Task: estimate the r²SCAN result for DyAuIn2 in Cmcm.
Answer: mass density 10.76 g/cm³, formation energy ΔEcp relative to the most competing phases 54 meV per atom and D(EF) 0.40 per eV per atom

Q: What does r²SCAN give for Nb4AlC2 in P63/mmc (wavelength: 633, thickness: 10)?
A: The CIE 1976 colour parameter b* is 3, the chroma is 3, the solar absorptance of a flat surface is 46 %, the visible light transmittance of a film 10 nm thick is 21 %, the width of the hyperbolic energy window is 0.00 eV and the polarization-dependent reflectance difference (633 nm) is 5 points.

Q: What does r2SCAN+U give for olivine lithium manganese(II) phosphate?
A: The volume is 10.8 Å³ per atom.
When it is measured, the volume is 10.81 Å³/atom (diffraction).

Q: What does HSE give for BiCd4O(BO3)3 in Cm?
A: The computed VBM–CBM gap is 3.51 eV.